Computed values

Co<sub>3</sub>Fe<sub>5</sub>Ni<sub>2</sub> (#166) was studied in r2SCAN meta-GGA, where its volume per atom equals 11.4 Å³/atom.
Within r2SCAN meta-GGA, a (211) slab of LuRu (#221) is found to have a surface energy σ of 2.03 J m⁻².
CaHf<sub>2</sub>N<sub>4</sub>Zn (#10) was studied in r2SCAN meta-GGA, where its volume per atom equals 12.6 Å³/atom.
BiO<sub>6</sub>RhRu (#31) was studied in r2SCAN+rVV10, where its volume per atom equals 11.8 Å³/atom.
ZrRuP2 (Cm) was studied in r2SCAN+rVV10, where its volume per atom equals 16.4 Å³/atom.
Within r2SCAN meta-GGA, monoclinic CMn₇ (#10) is found to have a density of 6.10 g cm⁻³, an energy above the convex hull of competing phases of 48 meV per atom, a cohesive energy E<sub>c</sub> of 3.78 eV/atom and a density of states at the Fermi level of 0.62 per eV per atom.
Within HSE06 hybrid DFT, InRu<sub>2</sub>Ta (#225) is found to have a calculated band gap of 0.41 eV.
AgCuAl2Se4 (I-42m) was studied in HSE06 hybrid DFT, where its calculated band gap equals 1.76 eV.
Within r2SCAN meta-GGA, MoN<sub>5</sub>Ta<sub>2</sub> (#2) is found to have a volume per atom of 12.3 Å³/atom.
Within r2SCAN meta-GGA, ZrNbSi2 (P4/mbm) is found to have a volume per atom of 16.6 Å³/atom.
Within DFT (PBEsol), the (103) surface of SrFe2Si2 (I4/mmm) (no spin) is found to have a surface energy σ of 1.59 J m⁻².
B<sub>2</sub>IrOs<sub>4</sub>ReSc<sub>2</sub> (#127) was studied in r2SCAN meta-GGA, where its formation energy from the elements equals -0.52 eV/atom.
Ga<sub>8</sub>Si (#51) was studied in r2SCAN meta-GGA, where its magnetic moment per atom equals 0.00 μB per atom.
CoTe<sub>5</sub>Zn<sub>3</sub> (#14) was studied in r2SCAN+rVV10, where its magnetic moment per atom equals 0.00 μB per atom.
Fe<sub>3</sub>In<sub>4</sub>MnO<sub>12</sub> (#15) was studied in r2SCAN+U+rVV10, where its formation energy from the elements equals -1.81 eV/atom.
Within r2SCAN meta-GGA, CmB2 (P6/mmm) is found to have a formation energy from the elements of -0.42 eV/atom.
Within HSE06 hybrid DFT, BaFe<sub>3</sub>MnO<sub>7</sub> (#5) is found to have a maximum local magnetic moment of 3.99 μB, a magnetic polarization J of 0.00 T and an energy of the lowest non-ferromagnetic order relative to the ferromagnetic state of -233 meV per magnetic atom.
Within HSE06 hybrid DFT, KP (#19) is found to have a calculated minimum vertical gap between the valence and conduction bands of 1.81 eV.
AuF<sub>6</sub>Y (#84) was studied in r2SCAN meta-GGA, where its density equals 4.05 g cm⁻³, its energy above the convex hull of competing phases equals 57 meV per atom and its cohesive energy E<sub>c</sub> equals 4.38 eV/atom.
post-spinel NaO<sub>4</sub>V<sub>2</sub> was studied in r2SCAN meta-GGA, where its maximum local magnetic moment equals 1.23 μB, its magnetic polarization J equals 0.50 T, its magnitude of the spin polarisation of the Fermi-level density of states equals 100 % and its energy of the lowest non-ferromagnetic order relative to the ferromagnetic state equals 20 meV per magnetic atom.
O<sub>5</sub>Pd<sub>3</sub>Sn (#15) (no spin) was studied in r2SCAN+rVV10, where its density equals 7.69 g cm⁻³ and its cohesive energy E<sub>c</sub> equals 4.30 eV/atom.
As<sub>4</sub>CuMnZr<sub>3</sub> (#186) was studied in r2SCAN meta-GGA, where its density equals 6.69 g cm⁻³, its energy above the convex hull of competing phases equals 65 meV per atom, its cohesive energy E<sub>c</sub> equals 4.89 eV/atom and its density of states at the Fermi level equals 0.41 per eV per atom.
AlFeGa<sub>2</sub>O<sub>6</sub> (#187) was studied in r2SCAN+U, where its G-modulus equals 87 GPa and its Young's modulus (Y) equals 229 GPa.
BiNi<sub>2</sub>O<sub>6</sub>Ti (#146) was studied in r2SCAN+U+rVV10, where its formation energy from the elements equals -1.76 eV/atom.
Ti7CrC8 (Fm-3m) was studied in r2SCAN meta-GGA, where its density equals 5.04 g cm⁻³, its energy above the convex hull of competing phases equals 31 meV per atom, its cohesive energy E<sub>c</sub> equals 6.89 eV/atom and its density of states at the Fermi level equals 0.34 per eV per atom.
Mn3In3F11 (P1) was studied in r2SCAN+U, where its calculated minimum vertical gap between the valence and conduction bands equals 3.19 eV.
BaMgTe<sub>4</sub>Ti (#82) was studied in GLLB-SC, where its calculated E<sub>g</sub> (GLLB-SC) equals 1.52 eV.
CrKSe<sub>2</sub> (#166) was studied in r2SCAN+rVV10, where its density equals 4.47 g cm⁻³, its energy above the convex hull of competing phases equals -63 meV per atom and its cohesive energy E<sub>c</sub> equals 3.65 eV/atom.
CuGa2RhS5 (Pm) was studied in r2SCAN+rVV10, where its density equals 4.62 g cm⁻³, its energy above the convex hull of competing phases equals 24 meV per atom and its cohesive energy E<sub>c</sub> equals 4.19 eV/atom.
Cr3Ni3Pd (Cmcm) was studied in r2SCAN meta-GGA, where its formation energy from the elements equals -0.01 eV/atom.
Experimentally, MoS2 (R3m) has a volume of 17.73 Å³/atom (diffraction). Within r2SCAN+D4, 1T'''-MoS<sub>2</sub> is found to have a volume per atom of 18.6 Å³/atom.
CoIn<sub>2</sub>Sc (#225) was studied in r2SCAN meta-GGA, where its calculated band gap equals 0.00 eV.